[r2SCAN+U+rVV10] Tl6Mn3Br14 in #1: cell volume per atom = 31.8 Å³ per atom
[DFT-r2SCAN] CaIrIn6 in P4/mmm: cell volume per atom = 25.1 Å³ per atom
[DFT-r2SCAN] ScZn2Ga in #123: cell volume per atom = 16.4 Å³ per atom
[DFT-r2SCAN] MnPtZn2 in I4/mmm: cell volume per atom = 14.2 Å³ per atom
[DFT-r2SCAN] SrIr2SnSb in #129: cell volume per atom = 21.9 Å³ per atom
[r2SCAN+U] Cu2CrO4 in #141: cell volume per atom = 10.6 Å³ per atom
[DFT-r2SCAN] MgReF6 in R-3: cell volume per atom = 13.1 Å³ per atom
[DFT-r2SCAN] PrNi2 in Fd-3m: cell volume per atom = 16.2 Å³ per atom [lab value: volume 16.01 Å³/atom (diffraction)]
[DFT-r2SCAN] Sc3MgN in #221: cell volume per atom = 18.4 Å³ per atom
[DFT-r2SCAN] CrPd14Ga in P4/mmm: cell volume per atom = 14.8 Å³ per atom
[DFT-r2SCAN] Sc2ZrB6 in #191: cell volume per atom = 10.1 Å³ per atom
[DFT-r2SCAN] Sc3Ag2In3 in #189: cell volume per atom = 21.4 Å³ per atom
[DFT-r2SCAN] Sc4CoAg in F-43m: cell volume per atom = 19.8 Å³ per atom
[DFT-r2SCAN] La7Ag in #225: cell volume per atom = 33.6 Å³ per atom
[DFT-r2SCAN] Ca2Rh5Ga2Sb in #127: cell volume per atom = 17.0 Å³ per atom
[DFT-r2SCAN] Y2Ag3Zn in Fmmm: cell volume per atom = 21.4 Å³ per atom